## SrAg$_4$ (I4/mmm)
AM05 results
formation energy: -0.09 eV/atom

## Pd$_3$Ga$_2$ (P$\bar{3}$m1)
r²SCAN results
volume: 15.8 Å³/atom

## Gd$_2$Pd$_6$In (P$\bar{3}$m1)
PBEsol results
elastic Debye temperature: 193.7 K

## NiAl$_2$ (Fm$\bar{3}$m)
PET-OMat-S (machine-learned potential) results
volume: 15.2 Å³/atom

## Pd$_3$V$_2$S$_8$ (P$\bar{3}$m1)
PET-OMat-S+D3(BJ) (machine-learned potential) results
formation energy: -0.58 eV/atom

## Zn4P6N12S (I-43m)
PET-OMat-S (machine-learned potential) results
formation energy: -0.59 eV/atom

## TiCo4Ge6 (I-42m)
r²SCAN results
remark: doubtful: the average over energy may be far from the value at the Fermi level itself, and can even change the other way
density of states within about 0.4 eV of the Fermi level: 0.529 states/eV per atom

## AuCu$_2$Hg (I$\bar{4}$m2)
r²SCAN results
calculated band gap: 0.00 eV

## δ1-molybdenum mononitride
PBEsol results
bulk modulus: 379 GPa
experiment: MoN (P63mc): bulk modulus 360 GPa (polycrystal, ultrasonic velocities)

## CoCuAl$_2$ (Cmme)
PBEsol results
elastic Debye temperature: 567.5 K

## KAg$_2$PCl$_6$ (R3), +2% biaxial strain in the (0001) plane
PBEsol results
electron effective mass: 1.21 m_e

## ordered CuIn$_{0.5}$Al$_{0.5}$Se$_2$ (Fmm2)
PBEsol results
onset of strong absorption (10 per μm): 1.489 eV
reflectance at 589 nm: 27.35 %
refractive index at 589 nm: 3.020
extinction coefficient at 589 nm: 0.684
refractive index at 193 nm: 1.966
extinction coefficient at 193 nm: 2.154

## Ce$_2$Ru$_2$Al$_2$C (C2/m), -1.5% uniaxial strain along [100]
PBEsol results
volume: 18.1 Å³/atom

## zirconium monotelluride (ZrTe) (P$\bar{6}$m2)
SCAN results
formation energy: -1.01 eV/atom

## Sc$_3$InSe$_3$S$_3$ (R3)
HSE06 results
formation energy: -1.63 eV/atom

## Pt3Ni3Ge4 (Cm), at 2.5 GPa
r²SCAN results
density of states within about 0.2 eV of the Fermi level: 0.412 states/eV per atom

## Nb3In (P4/mmm)
MACE-MPA-0 (machine-learned potential) results
formation energy: -0.02 eV/atom

## Sc$_2$SnTe (I$\bar{4}$2d)
HSE06 results
remark: doubtful: it includes the strain energy of another functional's geometry
formation energy: -0.50 eV/atom

## Sr$_2$ScAgO$_6$ (Fm$\bar{3}$m)
PBEsol results
remark: doubtful
hole mass (harmonic mean over directions): 1.210 m_e

## GeSi$_4$C$_2$ (R3m), +1% biaxial strain in the (0001) plane
PET-OMAD-S (machine-learned potential) results
energy relative to the unstrained cell: 1.961 meV/atom
mean in-plane stress, positive in tension: 2.101 GPa

## AgNi$_3$In (P$\bar{1}$)
r²SCAN results
remark: doubtful: it includes the strain energy of another functional's geometry
formation energy: 0.09 eV/atom

## V$_3$WTi$_2$C$_6$ (C2/m)
r²SCAN results
mean distance from the V site to its 6 nearest neighbours: 2.100 Å

## V$_2$MoO$_8$ (Cmm2)
r²SCAN results
remark: doubtful
lattice constant c: 4.074 Å
shortest distance from Mo to its first shell of neighbours: 1.701 Å
experiment: a = 3.62, b = 19.4, c = 4.13 Å (diffraction, on the paper's own axes)

## CuNbO$_3$ (P2$_1$/c), +1.6% biaxial strain in the (100) plane
PBE0 results
onset of strong absorption (10 per μm): 2.951 eV
reflectance at 589 nm: 21.94 %
refractive index at 589 nm: 2.763
extinction coefficient at 589 nm: 0.000
refractive index at 193 nm: 2.541
extinction coefficient at 193 nm: 0.543